First-principles data

orthorhombic LaAsTe [Pnma, no. 62]; r²SCAN; volume: 28.9 Å³ per atom [lab value: volume = 28.05 Å³/atom (153 K, diffraction)]
tetragonal EuLuSb [I4/mmm, no. 139]; r²SCAN; net moment: 2.67 μB per atom
trigonal K3Au(N3)2 [P-3m1, no. 164], gap: HSE06, wavelength: 589, thickness: 500; an independent-particle absorption spectrum (r2SCAN+rVV10, shifted to HSE06's gap); computed height of the onset of absorption above the band gap: 0.19 eV; spread of the onset of absorption between polarisations: 1.02 eV; absorption coefficient at 589 nm: 0.00 per μm; limiting solar efficiency of a film 500 nm thick: 4.1 %; refractive index at 589 nm: 2.00; birefringence at 589 nm: 0.347
tetragonal YRhSi [I41md, no. 109]; r²SCAN; energy of formation: -1.04 eV per atom
rhombohedral LiTaN2 [R-3m, no. 166], spin polarization neglected; r²SCAN; energy of formation: -1.23 eV per atom
tetragonal Ca2Be3O5 [P-421m, no. 113]; r²SCAN; net moment: 0.00 μB per atom
triclinic ordered RuBr2.5Cl6.5 [P1, no. 1]; r2SCAN+rVV10; volume: 32.2 Å³ per atom
hexagonal LiCaP [P63/mmc, no. 194]; LAK; volume: 19.3 Å³ per atom
half-Heusler YNiAs; r²SCAN; volume: 18.6 Å³ per atom
Bi2Sn2Te2S3 [P-3m1], orbitals: Bi S Sn Te; r2SCAN+rVV10; exfoliation energy: 18.6 meV/Å²; share of Bi s at the top of a free layer's filled states: 4 %; share of Bi p at the top of a free layer's filled states: 3 %; share of S s at the top of a free layer's filled states: 1 %; share of S p at the top of a free layer's filled states: 43 %; share of Sn s at the top of a free layer's filled states: 24 %
RbLiHgCl4 [I-4]; r2SCAN+rVV10; computed least direct gap: 3.56 eV
Co2(PO4)F [I41/amd]; r2SCAN+rVV10; net moment: 0.00 μB per atom
cubic RbGaF3 [Fm-3m, no. 225]; r²SCAN; volume: 16.7 Å³ per atom
monoclinic MnFeGaO4 [Cm, no. 8]; r2SCAN+U; energy of formation: -1.94 eV per atom
cubic NaSr2Sb [Fm-3m, no. 225]; r2SCAN+rVV10; net moment: 0.00 μB per atom
Rb3Cr4O12 [R3]; r2SCAN+rVV10; density: 3.62 g/cm³; energy above competing phases: 67 meV/atom; cohesive energy: 4.78 eV/atom
1T-MnO2 [P-3m1]; r2SCAN+rVV10; computed least direct gap: 2.36 eV [lab value: MnO2 (pyrolusite, P42/mnm): band gap = 0.25 eV]
CsFeTiO4 [P63]; r2SCAN+U; net moment: 0.00 μB per atom
monoclinic K2CuNiCl6 [P21/c, no. 14]; r2SCAN+rVV10; computed least direct gap: 0.67 eV
orthorhombic CdMnOF2 [Cmcm, no. 63]; r2SCAN+U; energy of formation: -2.24 eV per atom
Li5CuO3 [Immm]; r2SCANh; volume: 9.3 Å³ per atom
Li2PbGeO4 [I-42m]; HSE; computed band gap: 3.95 eV
cubic ErPd2Sn [Fm-3m, no. 225]; GGA-PBE; volume: 19.3 Å³ per atom [lab value: volume = 18.67 Å³/atom (diffraction)]
fluorite-type MnF2, start: HSE06; spin-polarised G0W0@HSE06; margin from the conduction edge up to the lowest empty d level by G0W0 from HSE06: 2.72 eV